Crystal  Space group  Case  Theory  Remark  Calculated band gap [eV]  experimental value
CoNiRuSi6  Imm2  -  r2SCAN  -  0.00  -
Ta2HfW2C5  C2/m  -  r2SCAN  -  0.00  -
Fe2Mn  I4/mmm  -4.5% uniaxial strain along [110], other dimensions held  PBEsol  doubtful  0.00  -
VHfS2Se2  -  2D form, -1% uniaxial strain along a shortest lattice vector  PBE  -  0.00  -
t-HfO2  -  -  HSE06@PBE  -  6.54  HfO2 (phase not stated): band gap = 5.8 eV
NaAuAs  P63/mmc  -  PBE  -  0.00  -
Zr2HfNb2N5  R3m  -  PBEsol  -  0.00  -
WMo3S8  Pmm2  -  GW (G0W0@PBEsol)  -  1.33  -
cubic antiperovskite Ca3SnO  -  +6.75% shear strain between [001] and [110]  r2SCAN  doubtful: the gap is so narrow that the bands may be crossed or inverted  0.09  -
Sr2AlNbO6  P4/mmm  +1.6% biaxial strain in the (001) plane  PBE0@PBE  -  3.22  -
CdI2-type SnSe2  -  +0.5% uniaxial strain along [11-20]  HSE06@PBE  -  0.90  unstrained SnSe2 (1T layered hexagonal (trigonal), P-3m1): band gap = 1.0 eV (optical absorption)
HfIn3N4  Pm-3m  on the lattice of HfSc3N4  PBE  -  0.00  -
Ir4CoAl3  P3m1  -  r2SCAN  -  0.00  -
NaBiS2  I41/amd  +3% biaxial strain in the (001) plane  HSE06@PBE  -  1.25  NaBiS2 (alloy, Fm-3m): band gap = 1.4 eV (nanostructure, optical absorption)
LaY5O9  Cm  -  LDA  -  3.73  -
PbSi9  I-4  +1.8% shear strain between [110] and [001]  r2SCAN  -  0.58  -
Fe3Ni5  Pmm2  -  PBE  -  0.00  -
ZrTiS2Se2  P-3m1  -  WC  -  0.00  -
Hf2ZrS5Se  P3m1  -  HSE06@PBE  -  1.41  -
KLiHI  P4mm  +3% biaxial strain in the (100) plane  HSE06@PBE  -  4.50  -
LiBSiO4  I-4  -  HSEsol  -  8.48  -
InGaAl2N4  P-42m  -  optB86b-vdW  -  1.88  -
Hf4WSi5  R-3m  at 12 GPa  PBE  -  0.00  -
Ba2ZrTiO6  Fm-3m  +1% uniaxial strain along [001], other dimensions held  optB88-vdW  -  2.29  unstrained Ba2ZrTiO6 (alloy, Pm-3m): band gap = 3.3 eV (diffuse reflectance)
purple plague (AuAl2)  Fm-3m  at 6 GPa  rSCAN  -  0.00  AuAl2 (Fm-3m) at ambient pressure: band gap = 0 eV (a metal, no gap)
Ba2LaRuO6  C2/m  at 5 GPa  RPBE  -  0.25  -
ZrSnO4  Cmmm  -2% biaxial strain in the (010) plane  PBEsol  -  2.43  -
TiMoS4  Pm  on the lattice of WMoS4  r²SCAN+rVV10  -  0.00  -
ordered Hf0.75Zr0.25O2  P-4m2  -1% biaxial strain in the (100) plane  LDA  -  4.16  -
tetragonal perovskite BaTiO3  -  -2% uniaxial strain along [001]  vdW-DF-C09  -  1.79  unstrained BaTiO3 (perovskite, P4mm): band gap = 3.3 eV (approximate)
Al2PSb  R3m  at 1 GPa  HSEsol  -  1.08  -
rutile GeO2  -  -3% biaxial strain in the (001) plane  PBE  -  1.49  unstrained GeO2 (rutile, P42/mnm): band gap = 4.68 eV